Calculated properties

## rock-salt ZnO (Fm-3m), Cu substituting for Zn, 1 in 16
DFT-r2SCAN results
energy of substitution: 1.98 eV

## trigonal BaCd2CTe (P3m1)
DFT-r2SCAN results
remark: doubtful: it includes the strain energy of another functional's geometry
heat of formation: -0.07 eV per atom

## GaAlO3 (R32)
DFT-PBE results
remark: doubtful: it includes the strain energy of another functional's geometry
heat of formation: -2.37 eV per atom

## cubic Cu3S4 (Fd-3m)
TPSS results
computed E_g: 0.00 eV

## orthorhombic TaV(100) surface (Cmmm), 8.0 Å film
DFT-PBEsol results
remark: doubtful: it includes the strain energy of another functional's geometry
E_surf: 2.61 J m⁻²

## monoclinic Ga2Al2P3As (Pm), neutral aluminum antisite on the gallium site (site 4 of 4), 32-atom cell
PBEsol+D3(BJ) results
computed widest DOS gap near the Fermi level E_F: 1.182 eV
computed electronic gap between occupied and empty levels: 1.182 eV

## cubic CsPbCl3 (Pm-3m)
PBE+D3(BJ) results
V/N: 36.2 Å³ per atom
measured: volume 35.22 Å³/atom (diffraction)

## wurtzite CuCl (P63mc), (11-20) surface, 3.7 Å film
PBE+D3(BJ) results
electron affinity: 3.12 eV

## AlB2-type YB2 (P6/mmm), Sc substituting for Y, 1 in 8
DFT-r2SCAN results
lattice parameter a: 3.281 angstrom
cell length c: 3.830 angstrom
avg. dopant–NN distance (12 neighbors): 2.656 angstrom
ΔV/V (per-atom volumes): -2.007 %

## HgBa2CoO4 (P4/mmm)
DFT-PBEsol results
net magnetization: 0.24 μB per atom

## orthorhombic Hf2ZrTi3C2N4 (Amm2)
DFT-PBE results
remark: doubtful: the k-mesh, or the interpolation on it, may be too coarse
DOS near E_F (about ±0.4 eV): 0.317 states/eV per atom

## rhombohedral GaInO3 (R3c)
DFT-PBEsol results
D_calc: 7.021 g/cm3
average nearest-neighbor distance: 1.978 angstrom
lattice parameter a: 5.258 angstrom
cell length c: 13.79 angstrom
avg. distance from Ga to its 6 NNs: 2.023 angstrom

## tetragonal lutetium nickel borocarbide(100) surface (I4/mmm), 5.1 Å film
DFT-r2SCAN results
work function φ: 4.27 eV

## monoclinic SnGe2SiO8 (P2)
DFT-r2SCAN results
remark: doubtful: it includes the strain energy of another functional's geometry
heat of formation: -2.03 eV per atom

## cubic ScAl3N4 (Pm-3m)
DFT-r2SCAN results
remark: doubtful: it includes the strain energy of another functional's geometry
mixing enthalpy with respect to Fm-3m ScN and Fm-3m AlN: 191.3 meV per atom

## trigonal Hf2ZrSe6 (P-31m)
PBE+D3(BJ) results
V/N: 24.2 Å³ per atom

## rhombohedral RuCuAl4 (R-3m)
DFT-PBEsol results
heat of formation: -0.24 eV per atom

## rhombohedral In2Ga2AlP5(11-20) surface (R3m), 8.0 Å film
DFT-PBE results
E_surf: 0.62 J m⁻²

## ScAlN2 (P3m1), (11-20) surface, 5.0 Å film
DFT (LDA) results
computed lowest direct bandgap: 1.786 eV

## cubic strontium disilicide (P4_132), silicon-site gallium, 1 in 16
rev-vdW-DF2 results
remark: doubtful: it includes the strain energy of another functional's geometry
energy of substitution: -0.34 eV

## tetragonal Mn2NiZn(110) surface (P4/mmm), 6.1 Å film
DFT-PBEsol results
E_surf: 1.84 J m⁻²

## Mg3Lu (Pm-3m)
PET-OMat-S (machine-learned potential) results
V/N: 24.5 Å³ per atom

## cubic strontium fluoride(110) surface (Fm-3m), 14.3 Å film
DFT-PBEsol results
electron affinity: 0.86 eV

## hexagonal-diamond germanium
SevenNet-0 (machine-learned potential) results
V/N: 23.8 Å³ per atom
measured: Ge (Fd-3m): volume 22.64 Å³/atom (298 K, diffraction)